At the PBEsol level, the (010) surface of orthorhombic AsSeY [#62] (film thickness 3.9 Å) shows an electron affinity of 4.97 eV. According to HSE06, the (11-20) surface of rhombohedral Al3GaInSb5 [#160] (film thickness 4.4 Å) has a computed energy gap of 1.91 eV. Experiment gives FePt (P4/mmm) an ordered moment of 2.8 μB (for Fe, by neutron diffraction, on a bulk sample). Experiment gives FePt (face-centered tetragonal, P4/mmm) a magnetic anisotropy constant of 7 MJ/m³. According to PBEsol, L10 FePt [P4/mmm] has a density of states within about 0.4 eV of the Fermi energy of 0.787 states/eV per atom, a spin polarization near the Fermi level of -29.21 %, a largest local magnetic moment (spin contribution) of 2.830 μB, an E_MCA (positive: easy axis, negative: easy plane) of 1.460 meV/atom, a magnetocrystalline anisotropy energy per unit volume (positive values favor an easy axis) of 17.47 MJ/m³ and an orbital moment m_orb of the most strongly magnetic element of 0.062 μB. At the SOGGA11 level, N_O (site 2 of 4) in orthorhombic AlO6Sc3 [#36] (substitution level 1/24) shows a total spin magnetic moment of the cell of 1 μB and a largest local magnetic moment (spin contribution) of 0.460 μB.